DFT results

r²SCAN+rVV10 run on SiSnTe3 [P-31m] finished: cell volume per atom = 31.6 Å³/atom
HSE06 run on enargite-type Cu3PSe4, substitutional vanadium impurity at the Cu site (site 1 of 2), site fraction 1/12 finished: computed maximum gap around the Fermi energy = 0.722 eV, computed gap between the highest occupied and lowest unoccupied levels = 0.722 eV [experiment: undoped Cu3PSe4 (Pmn21): band gap = 1.35 eV (optical band gap)]
r2SCAN run on AgCl2F4Te [I4/mmm] finished: ρ = 3.433 g/cm3, average nearest-neighbor distance = 2.147 angstrom, a-axis length = 6.078 angstrom, unit-cell edge length c = 10.01 angstrom, mean nearest-neighbour distance of Cl = 2.459 angstrom
rVV10 run on InGaSTe [R3m], sheet, 1 layer (remark: doubtful) finished: E_vac − E_CBM = 4.89 eV
PBEsol run on SrZrO3 [C2/c], (110) surface, 11.1 Å film finished: computed minimum vertical band gap = 2.442 eV
LDA run on AlAs3In2(10-10) [P63mc], 7.3 Å slab (remark: doubtful: it includes the strain energy of another functional's geometry) finished: E_surf = 0.62 J/m2
PBEsol run on BaPtZn(11-20) [P63/mmc], 4.4 Å slab finished: E_surf = 0.68 J/m2
r2SCAN run on Hf2IrMn [Fm-3m], neutral Mn vacancy, 32 atoms per supercell finished: DOS within ~0.4 eV of E_F = 0.246 states/eV per atom
HSE06 run on Hf10Ga6C [P-31m] finished: computed bandgap energy = 0.00 eV
r2SCAN run on Cr2KO8RbSr [R3m] (remark: doubtful) finished: directionally averaged hole effective mass (harmonic mean) = 2.782 mₑ
HSEsol run on Nb2Ni(100) [I4/mcm], 6.2 Å slab finished: DOS within ~0.2 eV of E_F = 0.863 states/eV per atom
MACE-MPA-0 (machine-learned potential) run on Ag2HfV2 [Cmcm] finished: E_form = 0.07 eV per atom
PBEsol+DMFT run on AlO5ScTi [Cmc21] finished: max. long-lived d moment (PM state) = 0.000 μ_B, max. instantaneous d moment = 1.171 μ_B
LDA run on S2SnTe2Zr [P-3m1] finished: DOS within ~0.4 eV of E_F = 0.454 states/eV per atom
PBEsol run on Se6Sn2Ta, sheet finished: work function φ = 5.24 eV
EAM (force field) run on FePdNi4 [C2/m], (100) surface, 11.3 Å film finished: E_surf = 1.90 J/m2
r²SCAN+SOC run on Zr4V8W4C5N3 [Fmm2] finished: DOS within ~0.4 eV of E_F = 0.439 states/eV per atom
vdW-DF-C09 run on CoFe3In4Ti8 [P1] (remark: doubtful: it includes the strain energy of another functional's geometry) finished: enthalpy of mixing ΔH_mix from the C2/m end members Ti2CoIn and Ti2FeIn = 1.763 meV/atom
SOGGA run on Mg2O4Si [P-3m1], substitutional Mn impurity at the Si site, site fraction 1/6 finished: net spin magnetic moment per cell = 2.999 μ_B, largest atomic spin magnetic moment = 2.526 μ_B
HSE06 run on FeZn2 [Cmcm] (remark: doubtful: it includes the strain energy of another functional's geometry) finished: E_form = -0.01 eV per atom
PBEsol run on AgOSeY(11-20) [R-3m], 7.9 Å slab finished: E_vac − E_CBM = 3.89 eV
r2SCAN run on InGaAs2 [P-4m2], (100) surface, 6.2 Å film finished: E_surf = 0.67 J/m2
HISS run on N2Zr3(010) [Immm], 9.0 Å slab finished: computed bandgap energy = 0.00 eV
HSE06 run on Pd7In3 [C2/m], (010) surface, 8.2 Å film (remark: doubtful: it includes the strain energy of another functional's geometry) finished: E_surf = 1.34 J/m2